Calculated properties

compound	space group	theory	volume per atom [Å³/atom]	experiment
CdSiAs2	Pna21	r2SCAN	24.0	-
CuBe4	R-3m	r2SCAN	8.6	-
Y3AlPo6	Cmc21	HSEsol	34.0	-
ScRh(BO3)2	R-3, no. 148	r2SCAN	9.5	-
HfSi	F-43m, no. 216	HSE06+D3	26.9	HfSi (Pnma): volume = 16.97 Å³/atom (diffraction)
HfMoTe2SeS	P-3m1, no. 164	rev-vdW-DF2	24.5	-
Zr3TiNbBeB9	P3m1, no. 156	r2SCAN	9.9	-
Sr3FeVReO9	P-3m1, no. 164	r2SCAN	11.9	-
Ba3Sr2Co2N4	P21/c	r2SCAN	23.2	-
In2Ga2Te3	R-3m, no. 166	rev-vdW-DF2	28.2	-
CsSn3SiB7N7F11	P1	HSE06	16.4	-
AlB2-type YbB2	-	r2SCAN	11.6	volume = 11.38 Å³/atom (diffraction)
MoAl3	Immm, no. 71	r2SCAN	14.9	MoAl3 (Cm): volume = 15.11 Å³/atom (diffraction)
Fe8Sn	R-3, no. 148	r2SCAN	12.6	-
NaInSb4	Pnma, no. 62	r2SCAN	33.4	-
La3SbO3	Fmmm, no. 69	r2SCAN	24.3	La3SbO3 (C2/m): volume = 22.02 Å³/atom (293 K, diffraction)
Na2NiC4	C2/m, no. 12	HSE06	14.2	-
NdLuF6	Pmc2_1, no. 26	r2SCAN	12.5	-
Co2AlRh3S8	P4_332, no. 212	r2SCAN+rVV10	16.9	-
Ba3P	C2/m	LDA	47.7	-
In2GeSe4	P6_3mc, no. 186	r2SCAN+rVV10	24.6	-
TmNb3O6	P6322	r2SCAN	12.5	-
P2O5	P4_12_12, no. 92	r2SCAN	10.0	P2O5 (Pnma): volume = 11.69 Å³/atom (diffraction)
Zr8Ta3SbO26	Pnc2, no. 30	r2SCAN	10.8	-